First-principles data

DFT (r2SCAN) run on hR3-CaSi2 finished: a-axis CTE at 300 K = 7.5 10⁻⁶/K, linear thermal expansion coefficient αb at 300 K = 7.5 10⁻⁶/K, linear thermal expansion coefficient along the c axis at 300 K = 12.2 10⁻⁶/K
DFT (r2SCAN) run on tetragonal ZnSb2O4 (P42/mbc, #135) finished: a-axis CTE at 300 K = 14.2 10⁻⁶/K, linear thermal expansion coefficient αb at 300 K = 14.2 10⁻⁶/K, linear thermal expansion coefficient along the c axis at 300 K = 1.1 10⁻⁶/K
DFT (r2SCAN) run on hexagonal BaGa4O7 (P63/m, #176) finished: a-axis CTE at 300 K = 7.1 10⁻⁶/K, linear thermal expansion coefficient αb at 300 K = 7.1 10⁻⁶/K, linear thermal expansion coefficient along the c axis at 300 K = 4.5 10⁻⁶/K
DFT (r2SCAN) run on alpha-Al4SiC4 finished: a-axis CTE at 300 K = 3.8 10⁻⁶/K, linear thermal expansion coefficient αb at 300 K = 3.8 10⁻⁶/K, linear thermal expansion coefficient along the c axis at 300 K = 6.6 10⁻⁶/K; vs observed: linear thermal expansion coefficient 7.16 10⁻⁶/K (polycrystal, 295 to 1473 K), linear thermal expansion coefficient 6.2 10⁻⁶/K
DFT (r2SCAN) run on CuAu-ordered GaAs0.5P0.5 finished: a-axis CTE at 300 K = 5.8 10⁻⁶/K, linear thermal expansion coefficient αb at 300 K = 5.8 10⁻⁶/K, linear thermal expansion coefficient along the c axis at 300 K = 6.1 10⁻⁶/K; vs observed: GaAs0.5P0.5 (alloy, F-43m): linear thermal expansion coefficient 5.91 10⁻⁶/K (lattice constant measurements)
DFT (r2SCAN) run on orthorhombic V2P (Pnma, #62) finished: a-axis CTE at 300 K = 13.3 10⁻⁶/K, linear thermal expansion coefficient αb at 300 K = 7.6 10⁻⁶/K, linear thermal expansion coefficient along the c axis at 300 K = 3.3 10⁻⁶/K
DFT (r2SCAN) run on BaRu2O6 (P-31m) finished: a-axis CTE at 300 K = 0.5 10⁻⁶/K, linear thermal expansion coefficient αb at 300 K = 0.5 10⁻⁶/K, linear thermal expansion coefficient along the c axis at 300 K = 11.4 10⁻⁶/K
r2SCAN+rVV10 run on hexagonal ordered WSe1.5S0.5 (P-6m2, #187) finished: a-axis CTE at 300 K = 6.3 10⁻⁶/K, linear thermal expansion coefficient αb at 300 K = 6.3 10⁻⁶/K, linear thermal expansion coefficient along the c axis at 300 K = 9.7 10⁻⁶/K
DFT (r2SCAN) run on orthorhombic MgHf2O5 (Cmcm, #63) finished: a-axis CTE at 300 K = 3.7 10⁻⁶/K, linear thermal expansion coefficient αb at 300 K = 4.9 10⁻⁶/K, linear thermal expansion coefficient along the c axis at 300 K = 7.7 10⁻⁶/K
r2SCAN+U run on delafossite CoPdO2 (R-3m, #166) finished: a-axis CTE at 300 K = 7.0 10⁻⁶/K, linear thermal expansion coefficient αb at 300 K = 7.0 10⁻⁶/K, linear thermal expansion coefficient along the c axis at 300 K = 3.9 10⁻⁶/K
DFT (r2SCAN) run on tetragonal Ag2MgSnS4 (I-4, #82) finished: a-axis CTE at 300 K = 9.2 10⁻⁶/K, linear thermal expansion coefficient αb at 300 K = 9.2 10⁻⁶/K, linear thermal expansion coefficient along the c axis at 300 K = -1.2 10⁻⁶/K
r2SCAN+U run on rhombohedral Sr6Ni5O15 (R32, #155) finished: a-axis CTE at 300 K = 13.0 10⁻⁶/K, linear thermal expansion coefficient αb at 300 K = 13.0 10⁻⁶/K, linear thermal expansion coefficient along the c axis at 300 K = 9.1 10⁻⁶/K
DFT (r2SCAN) run on orthorhombic AsPO5 (P212121, #19) finished: a-axis CTE at 300 K = 3.8 10⁻⁶/K, linear thermal expansion coefficient αb at 300 K = 13.0 10⁻⁶/K, linear thermal expansion coefficient along the c axis at 300 K = -1.0 10⁻⁶/K
DFT (r2SCAN) run on Sc3GaO6 (R-3) finished: a-axis CTE at 300 K = 7.3 10⁻⁶/K, linear thermal expansion coefficient αb at 300 K = 7.3 10⁻⁶/K, linear thermal expansion coefficient along the c axis at 300 K = 5.7 10⁻⁶/K
DFT (r2SCAN) run on orthorhombic ordered Mg0.25Zn0.75O (Pmn21, #31) finished: a-axis CTE at 300 K = 5.7 10⁻⁶/K, linear thermal expansion coefficient αb at 300 K = 5.0 10⁻⁶/K, linear thermal expansion coefficient along the c axis at 300 K = 2.4 10⁻⁶/K
DFT (r2SCAN) run on tetragonal RbCuO (I4/mmm, #139) finished: a-axis CTE at 300 K = 16.5 10⁻⁶/K, linear thermal expansion coefficient αb at 300 K = 16.5 10⁻⁶/K, linear thermal expansion coefficient along the c axis at 300 K = 26.0 10⁻⁶/K
DFT (r2SCAN) run on dolomite-type SrSn(BO3)2 finished: a-axis CTE at 300 K = 3.3 10⁻⁶/K, linear thermal expansion coefficient αb at 300 K = 3.3 10⁻⁶/K, linear thermal expansion coefficient along the c axis at 300 K = 6.8 10⁻⁶/K
DFT (r2SCAN) run on X2-Lu2SiO5 (C2/c, #15) finished: a-axis CTE at 300 K = -0.4 10⁻⁶/K, linear thermal expansion coefficient αb at 300 K = 5.0 10⁻⁶/K, linear thermal expansion coefficient along the c axis at 300 K = 10.2 10⁻⁶/K
DFT (r2SCAN) run on hexagonal Hf2S (P63/mmc, #194) finished: a-axis CTE at 300 K = 5.4 10⁻⁶/K, linear thermal expansion coefficient αb at 300 K = 5.4 10⁻⁶/K, linear thermal expansion coefficient along the c axis at 300 K = 9.5 10⁻⁶/K
DFT (r2SCAN) run on Ga3AlO6 (P-1) finished: a-axis CTE at 300 K = 6.5 10⁻⁶/K, linear thermal expansion coefficient αb at 300 K = 3.2 10⁻⁶/K, linear thermal expansion coefficient along the c axis at 300 K = 6.3 10⁻⁶/K
DFT (r2SCAN) run on hexagonal Ru (P63/mmc, #194) finished: a-axis CTE at 300 K = 9.4 10⁻⁶/K, linear thermal expansion coefficient αb at 300 K = 9.4 10⁻⁶/K, linear thermal expansion coefficient along the c axis at 300 K = 5.6 10⁻⁶/K; vs observed: Ru (hcp, P63/mmc): linear thermal expansion coefficient 6.7 10⁻⁶/K (in the basal plane, 300 K); Ru (hexagonal, P63/mmc): linear thermal expansion coefficient 8.8 10⁻⁶/K (along c, 323 K)
DFT (r2SCAN) run on tetragonal HfCuSiAs (P4/nmm, #129) finished: a-axis CTE at 300 K = 10.3 10⁻⁶/K, linear thermal expansion coefficient αb at 300 K = 10.3 10⁻⁶/K, linear thermal expansion coefficient along the c axis at 300 K = 12.0 10⁻⁶/K
DFT (r2SCAN) run on hexagonal La2Zn6Ge3 (P-62m, #189) finished: a-axis CTE at 300 K = 15.1 10⁻⁶/K, linear thermal expansion coefficient αb at 300 K = 15.1 10⁻⁶/K, linear thermal expansion coefficient along the c axis at 300 K = 19.6 10⁻⁶/K
DFT (r2SCAN) run on trigonal Ag3Mg2SbO6 (P3112, #151) finished: a-axis CTE at 300 K = 11.8 10⁻⁶/K, linear thermal expansion coefficient αb at 300 K = 11.8 10⁻⁶/K, linear thermal expansion coefficient along the c axis at 300 K = 2.3 10⁻⁶/K